| Crystal | Space group | System | Method | Remark | Result | experiment |
|---|---|---|---|---|---|---|
| Ru2Ca2BaO7 | Cmc2_1 | (011) surface | r2SCAN+rVV10 | - | surface energy 1.26 J/m2 | - |
| Na2La2CuB3O9 | Ima2 | - | r2SCAN meta-GGA | - | volume 12.5 Å³/atom | - |
| In4Al3N7 | P3 | - | r2SCAN+rVV10 | - | shear modulus 83 GPa; Young's modulus 214 GPa | - |
| Al4LiCsSb2Te4 | P1 | - | optB86b-vdW | - | magnetic moment 0.00 μB/atom | - |
| Sn2Sr5O9 | P4_2/mnm | - | r2SCAN meta-GGA | - | volume 15.4 Å³/atom | - |
| PtMgSi | Pnma | (112) surface | r2SCAN meta-GGA | - | work function 4.31 eV | - |
| NbO5As | Pna2_1 | - | r2SCAN meta-GGA | - | calculated least direct gap 3.39 eV | - |
| In2Hg3Te2O12 | Pn-3 | - | HSE06 hybrid DFT | - | calculated band gap 1.32 eV | - |
| Pd2Zr | I4/mmm | (112) surface | r2SCAN meta-GGA | - | work function 3.89 eV | - |
| K4Cu2Te2S | Pbcn | (211) surface | r2SCAN meta-GGA | perhaps lowered by a distortion | surface energy 0.24 J/m2 | - |
| Al5Re3Sm4 | C222_1 | - | GGA-PBEsol | - | bulk modulus 108 GPa | - |
| ordered Ba0.4375Sr0.5625O2 | P1 | - | r2SCAN meta-GGA | - | formation energy -2.07 eV/atom | - |
| ThCu2K2S4 | C2/m | - | HSE06 hybrid DFT | - | calculated band gap 2.09 eV | optical gap = 2.17 eV (at an unstated temperature, by optical spectroscopy) |
| RaBaO4 | Pnma | (401) surface | band alignment in G0W0 (on r2SCAN's bands) | - | ionisation energy by G0W0 5.48 eV; electron affinity by G0W0 0.09 eV | - |
| Ba6Si2O | P21/c | interstitial H | r2SCAN, against HSE06's band edges | - | formation energy of interstitial H⁺ at the valence-band top -0.61 eV | - |
| barium metaborate | R-3 | - | r2SCAN meta-GGA | - | bulk modulus 46 GPa | BaB2O4 (phase not stated): bulk modulus = 60.6 GPa |
| ReAuN2 | P6_3/mmc | (10-11) surface | GGA-PBEsol | - | surface energy 2.23 J/m2 | - |
| CuBa2 | P6_3/mmc | - | r2SCAN+rVV10 | - | formation energy 0.15 eV/atom | - |
| V3NbO10 | P2_1 | - | r2SCAN meta-GGA | - | bulk modulus 36 GPa | - |
| Ga2HgO4 | Pnma | (110) surface | r2SCAN meta-GGA | - | surface energy 0.99 J/m2 | - |
| InCd3AgTeSe4 | Cm | - | HSE06 hybrid DFT | - | calculated least direct gap 1.04 eV; calculated band gap with spin-orbit coupling 0.97 eV | - |
| Al2BaTe4 | Cccm | - | HSE06 hybrid DFT | - | calculated band gap 2.30 eV | - |
| Sr4GeP4 | P-43n | - | r2SCAN meta-GGA | - | bulk modulus 51 GPa | - |
| Ni2Mg3CaH8 | P-1 | - | r2SCAN meta-GGA | - | magnetic moment 0.00 μB/atom | - |